DFT results

Pb4Te3S [Pm-3m, cubic]
functional: GGA-PBEsol
density: 8.152 g/cm³
mean distance to the nearest neighbour: 3.164 Å
lattice constant a: 6.328 Å
mean distance from S to its 6 nearest neighbours: 3.164 Å
mean distance from Te to its 6 nearest neighbours: 3.164 Å

zinc-blende FeN(110) slab [F-43m, cubic], 4.4 Å film
functional: RPBE
remark: doubtful
density of states within about 0.2 eV of the Fermi level: 0.788 states/eV per atom

SrSn2Pb [P4/mmm, tetragonal]
functional: GGA-PBE
density: 7.326 g/cm³
mean distance to the nearest neighbour: 3.493 Å
lattice constant a: 4.944 Å
lattice constant c: 4.935 Å
mean distance from Pb to its 12 nearest neighbours: 3.494 Å
mean distance from Sn to its 12 nearest neighbours: 3.494 Å

2H-CuInO2(11-20) slab, 6.7 Å film
functional: PBEsol+D3
theoretical band gap: 0.3 eV

1T-TiTe2 [P-3m1]
functional: PBE+D3(BJ)
lattice constant a: 3.696 Å
lattice constant c: 6.370 Å
density: 6.677 g/cm³
mean distance to the nearest neighbour: 2.748 Å
mean spacing of the layers: 6.370 Å
experiment: a = 3.757 Å (CdI2 type), density = 6.24 g/cm³

Cd5S4Te [R3m, rhombohedral]
functional: GGA-PBEsol
bulk modulus: 56 GPa

PtPdGeSi(010) slab [P21/m, monoclinic], 3.6 Å film
functional: GGA-PBEsol
mean distance to the nearest neighbour: 2.404 Å
distance between the film's outermost nuclei: 2.959 Å
shortest distance between two atoms: 2.364 Å

HfWO4(100) slab [Cmmm, orthorhombic], 6.8 Å film
functional: GGA-PBEsol
surface energy: 0.8 J/m²

AlInGaPSb2 [P21, monoclinic], Ni on the Ga site (NiGa), 1 in 4
functional: r²SCAN
lattice constant a: 6.016 Å
lattice constant b: 6.004 Å
lattice constant c: 9.565 Å
mean distance from the doped site to its 4 nearest neighbours: 2.477 Å
change in volume per atom: -1.635 %

Cd2ZnS2Se(010) slab [Imm2, orthorhombic], 6.2 Å film
functional: HSE06@PBE
electron affinity: 3.9 eV

PbSbAsO6 [P312, trigonal]
functional: GGA-PBEsol
density: 6.713 g/cm³
mean distance to the nearest neighbour: 1.957 Å
lattice constant a: 5.137 Å
lattice constant c: 5.410 Å
mean distance from Sb to its 6 nearest neighbours: 2.002 Å
mean distance from As to its 6 nearest neighbours: 1.866 Å

SrZn2Sb2 [P-3m1, trigonal]
functional: GGA-PBEsol
formation energy: -0.5 eV per atom

KAlF4(100) slab [I-4m2, tetragonal], 14.6 Å film
functional: r2SCAN+rVV10
theoretical band gap: 7.3 eV

InAlP2 [P3m1, trigonal], Pb on the In site (PbIn), 11.1% Pb
functional: HSEsol
theoretical widest gap near the Fermi level: 0.740 eV
theoretical gap between filled and empty levels: 0.348 eV
net spin moment of the cell: 1 μB
largest spin moment on one atom: 0.119 μB
experiment: Al0.5In0.5P (alloy, F-43m): smallest direct gap = 2.69 eV (film, 5 K)

MnCoPtNi(110) slab [Pmm2, orthorhombic], 8.5 Å film
functional: GGA-PBEsol
net magnetic moment: 1.6 μB per atom

Fe4Co3Pt [P4/mmm, tetragonal]
functional: r²SCAN
volume: 12 Å³ per atom